DFT results

D022 niobium trialuminide, at 10 GPa / r²SCAN (remark: doubtful) / electrical resistivity at 300 K: 16.0 uOhm cm
B1 calcium selenide, +1% biaxial strain in the (001) plane / HSE06@PBE / computed E<sub>gap</sub>: 3.11 eV; vs lab value: unstrained CaSe (NaCl type, Fm-3m): band gap 3.85 eV (single crystal, 2 K, indirect, X conduction band to Γ valence band)
CaIn2 [P63/mmc] / r²SCAN+SOC / DOS within ~0.4 eV of E<sub>F</sub>: 0.141 states/eV per atom
fcc Ca [Fm-3m], -1% biaxial strain in the (111) plane / MEAM (force field) / average volume per atom: 42.9 Å^3/atom; vs lab value: unstrained Ca (Fm-3m): volume 43.93 Å³/atom (298 K, diffraction)